DFT results

With r²SCAN+D3(BJ), we obtain for Hf4TiS6Se4 in P3m1 a V/N of 22.9 Å³/atom.
Experiment gives TiAl2 (Cmmm) a volume of 16.09 Å³/atom (diffraction). Calculations on TiAl2 in Cmmm with r²SCAN+rVV10 yield a V/N of 15.6 Å³/atom.
In the lab, unstrained SrTiO3 (Pm-3m) shows a volume of 11.91 Å³/atom (diffraction). Calculations on SrTiO3 in R-3 (+1.5% biaxial strain in the (10-10) plane) with PET-OMAD-S+D3(BJ) (machine-learned potential) yield a V/N of 12.9 Å³/atom.
With SCAN+rVV10, we obtain for Mg2InN in R-3m a V/N of 16.6 Å³/atom.